Computed values

1. rock-salt SrS: GGA-PBE lattice parameter a 6.057 angstrom [expt.: a = 6.01 Å (rock salt)]
2. daubréelite (FeCr2S4): LAK lattice parameter a 10.144 angstrom [expt.: a = 9.995 Å (spinel)]
3. BiCuOSe in P4/nmm, No. 129: AM05 lattice parameter a 3.899 angstrom, c-axis lattice parameter 8.915 angstrom [expt.: a = 3.93, c = 8.932 Å (293 K, neutron powder diffraction)]
4. spinel CdCr2S4 in Fd-3m: BLYP lattice parameter a 10.503 angstrom [expt.: a = 10.21 Å (spinel)]
5. A15 Nb3Al: r²SCAN lattice parameter a 5.181 angstrom [expt.: a = 5.187 Å (Cr3Si type)]
6. brannerite-type MgV2O6: revPBE+D3 lattice parameter a 9.386 angstrom, length of lattice vector b 3.433 angstrom, c-axis lattice parameter 6.812 angstrom, unit-cell angle β 112.23 deg [expt.: a = 9.279, b = 3.502, c = 6.731 Å (powder, X-ray diffraction, on the paper's own axes)]
7. C15 ZrMo2 in Fd-3m, No. 227: r²SCAN lattice parameter a 7.592 angstrom [expt.: a = 7.596 Å (C15)]
8. Hg2SO4 in P2/c, No. 13: BLYP lattice parameter a 6.350 angstrom, length of lattice vector b 4.846 angstrom, c-axis lattice parameter 8.949 angstrom, unit-cell angle β 92.61 deg [expt.: a = 6.277, b = 4.429, c = 8.36 Å (single crystal, 295 K, single-crystal X-ray diffraction, on the paper's own axes)]